DFT results

Compound	Space group	Case	Method	Theoretical band gap [eV]	observed
Na₂ZnSnSeTe₃	Cm, #8	-	r2SCAN meta-GGA	0.46	-
ordered In₀.₅Al₀.₅BP₂	Pmm2, #25	at 7.5 GPa	GW (G₀W₀@HSE06)	0.93	-
Sc₃In₂Al₂N₇	R3̄m, #166	-1% biaxial strain in the (0001) plane	r2SCAN+rVV10	0.97	-
Mg₂ZnO₃	I4/mmm, #139	-2.4% uniaxial strain along [110]	HLE17	3.75	-
Nb₃Ta₂Mo₄	P3̄m1, #164	-	HSE12	0.00	-
Cu₂ZnHfSe₄	I4̄2m, #121	-	B3PW91	2.28	-
ordered Cs₀.₅K₀.₅Na₀.₇₅Li₀.₂₅Te	Fmm2, #42	-	HISS	3.06	-
HfMoPtS₆	P3m1, #156	-	HSE06 hybrid DFT	0.00	-
Ca₂AgCuAs₂	P6̄m2, #187	on the lattice of Sr2AgCuAs2	DFT-LDA	0.00	-
LaMoN3	Pmc21	-	HSE06 hybrid DFT	2.13	-
rock salt zinc oxide	-	-	rSCAN	1.56	ZnO (hexagonal): band gap = 3.3 eV (298 K, direct, approximate)
AgInGeSe₄	I4̄, #82	-	DFT (PBEsol)	0.78	AgInGeSe4 (tetragonal): band gap = 1.58 eV
antiperovskite Mg₃NSb	-	at 10 GPa	r2SCAN meta-GGA	1.24	Mg3NSb (Pm-3m): smallest direct gap = 1.3 eV (film, 295 K, optical absorption onset)
Al₂GeS	I4̄2d, #122	-	HISS	2.03	-
YGaH₆	R3̄m, #166	+2% biaxial strain in the (0001) plane	HISS	0.00	-
ordered Zr₀.₅Ti₀.₅O₂	Pmc2₁, #26	-	HLE17	2.68	Zr0.5Ti0.5O2 (alloy, Pbcn): band gap = 3.65 eV (diffuse reflectance at room temperature)